Calculated properties

## PdNiCo₄Y₆ (I4/mmm), uniaxial strain ε = -1.2% along [100]
PET-OMat-S (machine-learned potential) results
V/N: 19 Å^3/atom

## cubic CaSiO₃ perovskite (Pm3̄m)
r²SCAN50 results
V/N: 9 Å^3/atom
lab value: CaSiO3 (P-1): volume 12.56 Å³/atom (diffraction)

## Mg₅Ti₃ (Pmmm)
DFT-HSE06 results
remark: doubtful: it relaxed to a cell whose proportions differ from the given one's by over 8%
V/N: 20 Å^3/atom

## Bi₂Te₂Se (C2/m)
SCAN+rVV10 results
V/N: 33 Å^3/atom